AsI3 [R-3]
functional: HSE06+D3
volume: 35.7 Å³ per atom
measured: volume 40.19 Å³/atom (diffraction)

MgSnI$_{4}$ [C2/m]
functional: DFT-HSE06
calculated smallest direct gap: 3.08 eV

SmVB4 [Pbam], (111) surface
functional: DFT-r2SCAN
surface energy per unit area: 2.84 J m-2

Ca$_{8}$H [Fm$\bar{3}$m]
functional: DFT-r2SCAN
net magnetic moment μ: 0.00 μ_B/atom

LaCu$_{2}$ [P6/mmm]
functional: DFT-r2SCAN
volume: 20.6 Å³ per atom
measured: volume 20.81 Å³/atom (diffraction)

4-fold coordinated vacancy with a neighboring Y atom in HfO$_{2}$ at a relative chemical potential Δμ(O) of −4.15 eV
functional: VASP (PBEsol, Makov-Payne)
remark: Fermi level 2 eV below the conduction edge
ΔE$_{f}$: 2.17 eV

Si:P (32 nm, 3.2×10²⁰ cm⁻³) on Si:Ga (5×10¹⁸ cm⁻³) annealed for 0.001 s at 1200 °C
functional: r2SCAN solubility by mass action in a pair-diffusion simulation
N$_{active}$ at the surface: 25.7 10¹⁹ cm⁻³

Mo(100)|ZnO|MnO|MnO
functional: VASP (PBE+U)
E$_{vac}$ − E$_{F}$: 3.03 eV
ordering energy: 44.9 meV
in-plane stress of the film: -0.503 N/m
interfacial work of separation: 3.11 J m-2

Si grown at 850 °C and doped with B to 10^20.04 cm⁻³
functional: HSE (25% exact exchange in Si, 33% in Ge) defect energies with mass action
remark: an upper limit
log₁₀(compensating charge density/cm⁻³): 12

Li$_{3}$P [Fm$\bar{3}$m]
functional: r2SCAN+rVV10
volume: 12.9 Å³ per atom
measured: Li3P (P63/mmc): volume 14.63 Å³/atom (167 K, diffraction)

Sr$_{6}$Mg$_{7}$H$_{26}$ [C2/m]
functional: DFT-r2SCAN
net magnetic moment μ: 0.00 μ_B/atom

Pb2ZnTeO6 [R-3]
functional: DFT-r2SCAN
net magnetic moment μ: 0.00 μ_B/atom

sodium-doped SnS with a dopant concentration of 10^19.9 cm⁻³, annealed at 275 °C after growth at 700 °C, an anion share of 1 and a hydrogen partial pressure of 10^−2.5 bar
functional: VASP (PBEsol)
remark: hydrogen from H2 or its compound with the anion, whichever gives it the lower chemical potential; in holes, at the solubility limit
base-10 logarithm of the doping limit per cm³: 20.74

Nb$_{2}$MoO$_{6}$(SeO$_{3}$)$_{2}$ [C2]
functional: HSE06+D3
volume: 14.3 Å³ per atom

InP with 1.2×10¹⁵ cm⁻³ Hg at +0.52% strain
functional: VASP (PBEsol)
remark: the next with an even envelope
energy difference between the ground state and the next level: 22.2 meV

(201)-oriented Sc$_{2}$Pd$_{2}$Pb surface [P4/mbm]
functional: PET-MAD, on structures that it relaxed and DFT didn't
remark: on (201), nearest to Sc
dissociative adsorption barrier of gas-phase N$_{2}$ (MLIP, on MLIP-relaxed structures): 1.15 eV
energy barrier for N$_{2}$(ads) dissociation from a machine learning force field (MLFF), with structures optimised by the same model: 1.66 eV
N$_{2}$ dissociation TS energy from a machine-learning potential on structures it optimized: 1.15 eV
N$_{2}$ dissociation final-state energy E$_{FS}$ (adjacent fragments, ML potential energies and geometries): 0.29 eV

RaIr$_{2}$Ge$_{2}$ [I4/mmm]
functional: r2SCAN+rVV10
mass per unit volume: 11.38 g/cm³
cohesive energy E$_{c}$: 5.61 eV/atom
density of states at the Fermi level: 0.23 per eV per atom

PtBe$_{5}$ [F$\bar{4}$3m]
functional: r2SCAN+rVV10
volume: 8.8 Å³ per atom

mixed FSi–SiBr dimer structure (ε = +1.5%)
functional: Quantum ESPRESSO (PBE, equivalent core)
Si 2p chemical shift for the right-hand atom: 0.51 eV

ZrTa$_{4}$B$_{10}$ [R$\bar{3}$m]
functional: DFT-r2SCAN
net magnetic moment μ: 0.00 μ_B/atom

(10$\bar{1}$0)-oriented ordered W$_{0.75}$Mo$_{0.25}$C surface [P$\bar{6}$m2]
functional: learned potential, on a structure that it relaxed and DFT didn't
MLIP adsorption energy of N (MLIP-relaxed structure, no DFT relaxation): -1.30 eV

(10$\bar{1}$0)-oriented NiAs-type NbS surface [P6$_{3}$/mmc]
functional: DFT-PBE
surface energy per unit area: 0.83 J m-2

Ge: germanium with 1 B and 1 N added, and 3 Ge removed, in charge state −1, structure 814a2f
functional: our DFT code (PBEsol)
total energy change from the initial state: -0.39 eV

Pt$_{2}$GeSb [Pmmn]
functional: DFT-r2SCAN
mass per unit volume: 12.76 g/cm³
energy relative to competing phases: 58 meV per atom
cohesive energy E$_{c}$: 4.86 eV/atom
density of states at the Fermi level: 0.46 per eV per atom